optB86b-vdW predicts that SiSn (R3m) has a theoretical minimum direct energy gap of 0.393 eV.
optB88-vdW gives CsKH2S2 (Pm) (+2% biaxial strain in the (100) plane) a theoretical minimum direct energy gap of 2.826 eV.
PBEsol0 predicts that PbZnS2 (R-3m) has a theoretical minimum direct energy gap of 2.008 eV.
AK13 gives Hf3TiO8 (C2/m) a theoretical minimum direct energy gap of 2.961 eV.
HSE06 predicts that rhombohedral KNbO3 (R3m) (+1.5% uniaxial strain along [1-100]) has a theoretical minimum direct energy gap of 4.374 eV.
HSE06 gives NbPO5 (P4/nmm) (+0.8% biaxial strain in the (100) plane) a theoretical minimum direct energy gap of 5.242 eV, a strain energy per atom of 1.018 meV atom⁻¹ and an average in-plane normal stress (+ tensile, − compressive) of 1.642 GPa.
vdW-DF-cx predicts that BAl2N3 (Cc) has a theoretical minimum direct energy gap of 3.218 eV.
r²SCAN+D3(BJ) gives HfSn2S4Se2 (Cm) (+2.4% biaxial strain in the (001) plane) a theoretical minimum direct energy gap of 0.927 eV.
r²SCAN+D3(BJ) gives Bi2O2Te (I4/mmm) a theoretical minimum direct energy gap of 1.487 eV.
DSH gives Na2Al2SSe3 (C2) a theoretical minimum direct energy gap of 4.808 eV.
HSE06 gives Ca3Cd2Cu2As4 (P-3m1) (-0.75% biaxial strain in the (11-20) plane) a theoretical minimum direct energy gap of 0.967 eV, a strain energy per atom of 0.930 meV atom⁻¹ and an average in-plane normal stress (+ tensile, − compressive) of -0.923 GPa.
evGW0@r²SCAN predicts that Sr2BiTaO6 (Fm-3m) has a theoretical minimum direct energy gap of 3.480 eV.
HSE12 gives Sn3S4Se2 (C2/m) (-4.5% uniaxial strain along [010], other dimensions held) a theoretical minimum direct energy gap of 2.023 eV.
RS-DDH gives ZnSe (P3m1) a theoretical minimum direct energy gap of 2.376 eV. Measurements on ZnSe (zincblende, F-43m) find a band gap of 2.82 eV (0 K).
HSE06 gives Li2GeSiS4 (Fmm2) a theoretical minimum direct energy gap of 2.486 eV.
LC-ωPBE gives BiNbO4 (C2/c) (+2% biaxial strain in the (001) plane, other dimensions held) a theoretical minimum direct energy gap of 9.018 eV, a strain energy per atom of 10.44 meV atom⁻¹ and an average in-plane normal stress (+ tensile, − compressive) of 6.097 GPa. In experiments on unstrained BiNbO4 (P-1), the band gap is 3.36 eV (powder, diffuse reflectance).